First-principles data

Calculations on ReWS2Te2 (P-6m2) with revPBE yield a near-Fermi-level density of states (DOS, window half-width ≈ 0.2 eV) of 0.327 states/eV per atom. Calculations on Pt3Al (Pm-3m) (on the lattice of MnPt3) with PBEsol yield a near-Fermi-level density of states (DOS, window half-width ≈ 0.2 eV) of 0.655 states/eV per atom, an average vF of 3.858 10⁵ m/s, a G_VRH of 108.1 GPa, a modulus of elasticity (Hill average) of 284.1 GPa, a C11 of 362.7 GPa and a C12 of 200.7 GPa. Calculations on a 2D form of calcium chloride with r2SCAN yield an ionisation energy of 8.57 eV. Calculations on GeSc3SbS7 (P3m1) with HSE03 yield a theoretical minimum vertical band gap of 1.501 eV. Calculations on ZnBe5 (P6/mmm) with PBE yield a V/N of 9.4 A^3/atom. Calculations on Cd2Pd2Y3Li (R-3m) with WC yield a theoretical band gap of 0.00 eV. Calculations on rock-salt TaC (Fm-3m) (-0.75% uniaxial strain along [111]) with PBE (remark: doubtful: it includes the strain energy of another functional's geometry) yield a strain energy Es of 2.417 meV/atom. With PBE, we obtain for AlCrB3 (Cm) (-2% biaxial strain in the (001) plane) a strain energy Es of 11.76 meV/atom and a ⟨σ∥⟩ (tension positive) of -10.60 GPa. With SevenNet-0+D3(BJ) (machine-learned potential), we obtain for wurtzite cadmium sulfide a formation energy of -0.68 eV per atom. In the lab, CdS (P63mc) shows a formation enthalpy of -161.9 kJ/mol (greenockite, 298.15 K). Calculations on Cd13Na (Fm-3c) with revPBE+D3 yield a theoretical band gap of 0.00 eV. With MACE-MPA-0 (machine-learned potential), we obtain for Ge2Sb2S5 (Cm) (-2% biaxial strain in the (001) plane) a V/N of 24.6 A^3/atom. With PBEsol, we obtain for SrBa2SeO6 (R-3) (on the lattice of Ba2SrTeO6) a mean bond length between the Se site and its 6 nearest neighbours of 1.850 angstrom. Calculations on cesium peroxide (Immm) (at 2 GPa) with PBE yield a unit-cell parameter a of 4.274 angstrom, a lattice parameter b of 6.382 angstrom, a lattice parameter c of 7.481 angstrom, a mass per unit volume of 4.847 g/cm³, an average nearest-neighbor distance ⟨dNN⟩ of 2.223 angstrom and a distance from cesium to the closest atom in its first coordination shell of 2.933 angstrom. Measurements on CsO (Immm) at ambient pressure find a density of 4.74 g/cm³ (powder, X-ray density). Measurements on CsO (Immm) find a = 4.322, b = 6.43, c = 7.517 Å (diffraction, on the paper's own axes). Calculations on ordered FeGe0.25Si0.75 (R3) (+2% biaxial strain in the (0001) plane) with PBEsol yield a strain along the (0001) plane normal of -1.173 %. Calculations on lithium metaarsenite (P4mm) with PBE+D3(BJ) yield a mass per unit volume of 4.018 g/cm³, an average nearest-neighbor distance ⟨dNN⟩ of 1.923 angstrom, a unit-cell parameter a of 3.641 angstrom, a lattice parameter c of 3.550 angstrom and a mean bond length between the As site and its 4 nearest neighbours of 1.974 angstrom. With PBEsol, we obtain for rutile tin dioxide (P4_2/mnm) a compression modulus of 190 GPa. In experiments on SnO2 (P42/mnm), the bulk modulus is 203 GPa (rutile). With PET-OMat-S (machine-learned potential), we obtain for Fe2PtPdNi4 (Amm2) (-1% uniaxial strain along [001]) a V/N of 12.3 A^3/atom. With PBE, we obtain for face-centered cubic platinum a near-Fermi-level density of states (DOS, window half-width ≈ 0.2 eV) of 1.893 states/eV per atom, an average vF of 4.003 10⁵ m/s, a Drude plasma energy ħω_p averaged over directions of 8.445 eV and an orientationally averaged ρλ figure of merit of 3.617 10⁻¹⁶ Ω m². Experiment gives Pt (Fm-3m) a plasma energy of 5.15 eV (fcc, optical). Calculations on La2Ag17 (R-3m) with PBEsol yield a frequency of the lowest Γ-point optical mode (negative values denote imaginary frequencies) of 35.45 cm-1. With rev-vdW-DF2, we obtain for Sn2OH2 (C2/m) (+1.5% biaxial strain in the (010) plane) a unit-cell parameter a of 9.186 angstrom, a lattice parameter b of 7.685 angstrom, a lattice parameter c of 4.952 angstrom, a mass per unit volume of 4.872 g/cm³, an average nearest-neighbor distance ⟨dNN⟩ of 2.004 angstrom and a distance from tin to the closest atom in its first coordination shell of 1.920 angstrom. Calculations on Co3Fe (P4/mmm) (-1% biaxial strain in the (100) plane) with AM05 yield a net magnetization of 1.87 μB/atom. Calculations on HgMgSeTe (R3m) with PBEsol yield a G_VRH of 13.63 GPa, a modulus of elasticity (Hill average) of 36.91 GPa, a C11 of 69.42 GPa, a C12 of 35.74 GPa and a C13 of 27.48 GPa. Calculations on monoclinic HfO2 (P21/c) with PBEsol yield a mass per unit volume of 10.32 g/cm³, an average nearest-neighbor distance ⟨dNN⟩ of 2.065 angstrom, a unit-cell parameter a of 5.078 angstrom, a lattice parameter b of 5.156 angstrom, a lattice parameter c of 5.246 angstrom and a lattice angle β of the conventional cell of 99.64 degrees. Experimentally, HfO2 (P21/c) has a density of 10.3 g/cm³ (monoclinic, powder) and a = 5.116, b = 5.172, c = 5.295 Å (on the paper's own axes). Calculations on ReTiSi (P-62m) (+3% uniaxial strain along [0001]) with optB88-vdW yield a V/N of 14.7 A^3/atom.